DFT results

## Mg₂V₃O₈ (#186)
r2SCAN+U results
formation enthalpy: -2.64 eV/atom

## LaTi₃O₇ (#11)
r2SCAN+U results
formation enthalpy: -3.44 eV/atom

## IrPSe (Pca21)
r2SCAN results
formation enthalpy: -0.76 eV/atom

## Na₂AuAs (#63)
r2SCAN results
formation enthalpy: -0.59 eV/atom

## V2O5 (P21/c)
r2SCAN+rVV10 results
formation enthalpy: -2.44 eV/atom
measured: V2O5 (Pmmn): formation enthalpy = -373 kcal/mol (298 K)

## Ag₂CdGeTe₄ (#82)
r2SCAN+rVV10 results
formation enthalpy: -0.17 eV/atom

## Ba3CaIrO6 (R-3c)
r2SCAN results
formation enthalpy: -2.51 eV/atom

## barium hexafluoroarsenate (#221)
r2SCAN results
formation enthalpy: -2.68 eV/atom

## PbSb₂Te₄ (#166)
r2SCAN+rVV10 results
formation enthalpy: -0.23 eV/atom

## bismuth tellurium iodide (#156)
r2SCAN+rVV10 results
formation enthalpy: -0.41 eV/atom
measured: formation enthalpy = -82.58 kJ/mol, or -0.2853 eV/atom (298 K, EMF data of Aliev and Babanly 2008)

## Pt₂SnSe₆ (#12)
r2SCAN+rVV10 results
formation enthalpy: -0.46 eV/atom

## chromous iodide (#12)
r2SCAN+U+rVV10 results
formation enthalpy: -0.57 eV/atom
measured: formation enthalpy = -158.2 kJ/mol (monoclinic, 298 K)

## Cu₂CoCrO₄ (#164)
r2SCAN+U results
formation enthalpy: -1.39 eV/atom

## CeCoGeH (P4/nmm)
r2SCAN results
formation enthalpy: -0.62 eV/atom

## 1:2 ordered perovskite barium cobalt tantalate
r2SCAN+U results
formation enthalpy: -3.15 eV/atom

## 2H-niobium(IV) telluride
r2SCAN+rVV10 results
formation enthalpy: -0.54 eV/atom